First-principles data

At the r2SCAN+rVV10 level, Zr3HfO(0001) [R3] shows a surface energy of 2.0 J/m2.
According to r²SCAN, Rh3BSb(10-12) [P63/mmc] has a surface energy of 1.7 J/m2.
According to a hydrogen-like model (on r2SCAN's band mass), interstitial Al in pseudowollastonite-type SrGeO3 [C2/c] (remark: a hydrogen-like estimate) has a defect's donor level, below the conduction-band bottom of 0.10 eV.
At the r2SCANh level, spinel Sc2ZnS4 shows a formation energy of -1.9 eV/atom.
At the r2SCAN+rVV10 level, RuGa15Bi8P8 [C2] shows a formation energy of -0.1 eV/atom.
At the GGA-PBEsol level, VRuTe3 [P21/m] (compare: mixture) shows a volume in PBEsol of 24.52 Å³ per atom, a formation energy in PBEsol of -0.195 eV per atom and a largest moment on an atom in PBEsol of 0.00 μB.
According to GGA-PBEsol, the (10-10) surface of Hf2AlN MAX phase [P63/mmc] has a surface energy of 1.9 J/m2.
When Nb4Sr5O15 (P-3c1) is measured, the optical gap is 4.04 eV (at an unstated temperature, from the onset of diffuse reflectance, on a powder). According to HSE, Nb4Sr5O15 [P-3c1] has a computed least direct gap of 4.42 eV.
According to r²SCAN, Zr2CdC [P63/mmc] has a bulk modulus of 112 GPa.
According to r²SCAN, Au11Cu54 [P-6] has a formation energy of 0.0 eV/atom.
According to r2SCAN+rVV10, GdS2H [P21/c] has a largest atomic moment of 6.98 μB, a magnetisation of 0.00 T and a lead of parallel spins over the best other order of -2 meV per magnetic atom.
According to the study of adsorption in HSE06+D4 (starting from r2SCAN's structures), BiCuSbAs(100) [P4/mmm] has an adsorption energy of H by HSE06+D4 of -0.11 eV.
At the PBE0 level, Ba2Zn2(AsO4)2(TeO3) [P21/c] shows a net magnetic moment of 0.0 μB/atom.
At the LDA level, In3Rh4Sc [I4/mmm] shows a shear modulus of 61 GPa and a Young's modulus of 165 GPa.
At the r2SCAN+rVV10 level, VPb15S48 [P1] shows a largest atomic moment of 1.62 μB, a magnetisation of 0.00 T and a lead of parallel spins over the best other order of -15 meV per magnetic atom.
Experimentally, MoS2 (P63/mmc) has a density of 5.06 g/cm³ (hexagonal, molybdenite, 288 K). At the HSE06+D3 level, MoS2 [P63/mmc] shows a computed least direct gap of 2.27 eV, a computed band gap with spin-orbit coupling of 1.22 eV, a density of 5.33 g/cm³ and an energy above competing phases of -258 meV/atom.
According to r²SCAN, Gd2RhSi3 [P6/mmm] has a volume of 20 Å³/atom.
According to r²SCAN, Ag2Zn2Al [C2/c] has a net magnetic moment of 0.0 μB/atom.
According to r²SCAN, MoHgO4 [C2/c] has a density of 7.24 g/cm³, an energy above competing phases of -63 meV/atom and a cohesive energy of 4.49 eV/atom.
According to the study of a defect (r2SCAN, against HSE06's band edges), interstitial Li in Ca3MgO4 [Cmmm] has a defect's formation energy in mid-gap, under the growth that favours it of 0.07 eV and an interstitial's formation energy in mid-gap, from its element of 0.03 eV.
At the HSE06, as a correction to r2SCAN+rVV10 level, the (010) surface of CuCdAlTe3 [Cm] shows an ionisation energy by HSE06 of 5.18 eV and an electron affinity by HSE06 of 3.67 eV.
At the r2SCAN+rVV10 level, Ga3RuLa [Pm-3m] shows a bulk modulus of 111 GPa.
At the the study of a defect (r2SCAN, against HSE06's band edges) level, a Mn-for-P substitution (Mn(P)) in LaP7 [P21/c] shows a defect's formation energy in mid-gap, under the growth that favours it of 2.28 eV.
According to optB86b-vdW, Al15YAs16S48 [Cm] has a volume of 22 Å³/atom.